DFT results

formula, symmetry, theory, atomic volume [Å^3/atom], measured
KCu4AsS4, P2_1, PBE, 20, "volume 19.65 Å³/atom (293 K, diffraction)"